DFT-PBEsol predicts that Cd2MgSe3 (P3m1) has a mean atomic volume of 27.5 A^3/atom.

DFT-PBEsol gives fluorite-type CoSi2 (under 12 GPa) a mean atomic volume of 11.8 A^3/atom. When CoSi2 (Fm-3m) at ambient pressure is measured, the volume is 12.87 Å³/atom (diffraction).

PW91 predicts that tetragonal AgBiSe2 (P4/mmm) (remark: doubtful) has an avg. Fermi velocity vF of 3.659 10⁵ m/s.

DFT-HSE06 gives a sheet of ordered In0.5Ga0.5S (remark: doubtful) an E_vac − E_VBM of 7.09 eV.